Formula & Space group & System & Theory & Remark & Mean atomic volume [Å^3/atom] & experiment \\
\hline
PdSO3 & P21/m & - & r2SCAN+rVV10 & - & 13.8 & - \\
In2TeSe & P-6m2 & - & r2SCAN+rVV10 & - & 32.5 & - \\
Ga0.208In1.792O3 & R-3c, no. 167 & configurationally random alloy & r2SCAN meta-GGA & - & 12.4 & - \\
Ni0.75Pt0.25Ge & Pnma, no. 62 & configurationally random alloy & r2SCAN meta-GGA & - & 14.1 & - \\
Nb2Al0.75Ga0.25C & P63/mmc, no. 194 & configurationally random alloy & r2SCAN meta-GGA & - & 14.5 & - \\
TaSe2 & R-3m & - & r2SCAN+rVV10 & - & 22.5 & TaSe2 (P63/mmc): volume 21.58 Å³/atom (diffraction) \\
Ni0.5Mo1.5B & I4/mcm, no. 140 & configurationally random alloy & r2SCAN meta-GGA & - & 11.4 & - \\
chalcopyrite SnCdP2 & I-42d, no. 122 & - & r2SCAN+rVV10 & - & 25.2 & - \\
6H-RuBaO3 & - & - & r2SCAN meta-GGA & - & 13.4 & RuBaO3 (R-3m): volume 13.78 Å³/atom (diffraction) \\
WSe1.767Te0.233 & P63/mmc, no. 194 & configurationally random alloy & r2SCAN+rVV10 & - & 21.4 & - \\
BaVSi2O7 & I4/m & - & r2SCAN+U & - & 13.0 & - \\
MoS0.75Se1.25 & P63/mmc, no. 194 & configurationally random alloy & r2SCAN+rVV10 & - & 19.8 & - \\
NH4NaSO4·2H2O & P212121, no. 19 & - & r2SCAN+rVV10 & - & 9.2 & - \\
Magnéli phase Ti5O9 & - & - & r2SCAN meta-GGA & - & 10.5 & volume 10.61 Å³/atom (diffraction) \\
SnAs0.767Te0.233 & Fm-3m, no. 225 & configurationally random alloy & r2SCAN+rVV10 & The cell didn't keep the structure that is given, since the atoms of one kind of site moved 0.17 Å together and it was strained by 5%, so its values are those of a distorted form & 25.9 & - \\
Bi1.5Lu0.5Sn2O7 & Fd-3m, no. 227 & configurationally random alloy & r2SCAN meta-GGA & The cell didn't keep the structure that is given, since the atoms of one kind of site moved 0.31 Å together, so its values are those of a distorted form & 13.6 & - \\